We ran HSE06@PBE on silver carbonate (Ag2CO3) [P2_1/m] (ε_[010] = -1.6%, uniaxial) and found that its calculated energy gap is 1.82 eV. As measured, unstrained Ag2CO3 (monoclinic, P21/m) has a band gap of 2.5 eV. We ran HSE06@PBE on a sheet of WSSe (+0.8% biaxial strain in its plane) and found that its calculated energy gap is 2.10 eV. We ran DFT-PBEsol on H-LaBO3 [P21/m] (+2% uniaxial strain along [001]) and found that its calculated energy gap is 4.09 eV. When InGaAl2S6 [P-3m1] is calculated with PBE0@PBE, the calculated energy gap is 2.45 eV. When wurtzite aluminum nitride (under 5 GPa) is calculated with GLLB-SC, the calculated energy gap is 6.69 eV. As measured, AlN (wurtzite, P63mc) at ambient pressure has a band gap of 6.0 eV (300 K). We ran HSE06@PBE on tantalum pentoxide (Ta2O5) [Cmmm] and found that its calculated energy gap is 3.97 eV. In experiments on Ta2O5 (phase not stated), the band gap is 4.0 eV (approximate). When GeSi2 [Imm2] (under 0.5 GPa) is calculated with GW (G₀W₀@PBE), the calculated energy gap is 0.99 eV. When spinel tin nitride (under 6 GPa) is calculated with DFT (LDA), the calculated energy gap is 1.30 eV. As measured, Sn3N4 (γ, spinel, Fd-3m) at ambient pressure has a band gap of 1.6 eV (direct, approximate). When Ti4CN3 [Pm-3m] (uniaxially strained by +1% along [110], zero transverse strain) is calculated with DFT-PBEsol, the calculated energy gap is 0.00 eV. We ran DFT-PBEsol on Y5Sb3 [P63/mcm] (+2% uniaxial strain along [1-100], other dimensions held) and found that its calculated energy gap is 0.00 eV. We ran DFT (LDA) on chalcopyrite cadmium germanium arsenide ((001) plane strained biaxially by +1.5%, remaining dimensions unchanged) and found that its calculated energy gap is 0.00 eV. Experiment gives unstrained CdGeAs2 (chalcopyrite, I-42d) a band gap of 0.53 eV (298 K). We ran DFT-r2SCAN on FeNi2Pt [Pmmm] and found that its calculated energy gap is 0.00 eV. When TiPdAgAl [F-43m] is calculated with DFT-PBEsol, the calculated energy gap is 0.00 eV. We ran DFT-r2SCAN on K3Au3Bi2 [P-6m2] and found that its calculated energy gap is 0.00 eV. When La4ZnAs4O [P-43m] (+1.5% isotropic strain within the (001) plane) is calculated with DFT-PBEsol, the calculated energy gap is 0.00 eV. We ran HSE06@PBE on SnGeSi2O8 [P1] (ε_[001] = +1.5%, uniaxial) and found that its calculated energy gap is 5.25 eV. When a sheet of Y2Se2Te is calculated with DFT-PBE, the calculated energy gap is 0.97 eV. We ran DFT-PBE on Ga3AlO6 [R3] and found that its calculated energy gap is 3.04 eV. As measured, Al0.5Ga1.5O3 (alloy, monoclinic beta, C2/m) has a band gap of 5.15 eV (film, XPS energy loss onset). When magnesium germanium phosphide (MgGeP2) [Pna2_1] is calculated with MS2, the calculated energy gap is 1.82 eV. In the lab, MgGeP2 (sphalerite, F-43m) shows a band gap of 2.0 eV. When indium sulfide (In2S3) [R-3m] is calculated with HSEsol, the calculated energy gap is 1.17 eV. Experiment gives In2S3 (I41/amd) a band gap of 2.1 eV. When Bi2SbTe3 [P3m1] (+1% isotropic strain within the (0001) plane) is calculated with DFT (LDA) (remark: doubtful: the gap is so narrow that the bands may be crossed or inverted), the calculated energy gap is 0.03 eV. We ran PW91 on Zr3GeO8 [I-42m] ((001) plane strained biaxially by +1.6%, remaining dimensions unchanged) and found that its calculated energy gap is 3.91 eV. We ran rVV10 on MgSnO2 [P4mm] (with the lattice vectors of CdSnO2) and found that its calculated energy gap is 1.48 eV. We ran HSE06@PBE on La3AgSiS7 [P6_3] and found that its calculated energy gap is 3.42 eV.